Benchmark for hexagonal perovskite Ba3LaRu2O9

Lattice constant c
- calculated, DFT-PBE: 15.1 Å
- calculated, DFT-r2SCAN: 14.94 Å
- measured: 15.006 Å (6H perovskite)
- measured: 14.998 Å (6-layer polytype, powder, 11 K, time-of-flight neutron Rietveld)

Lattice constant a
- calculated, DFT-r2SCAN: 5.955 Å
- calculated, DFT-PBE: 5.982 Å
- measured: 5.958 Å (6H perovskite)
- measured: 5.949 Å (6-layer polytype, powder, 11 K, time-of-flight neutron Rietveld)
- measured: 5.951 Å (6-layer polytype, powder, 1.5 K, neutron Rietveld)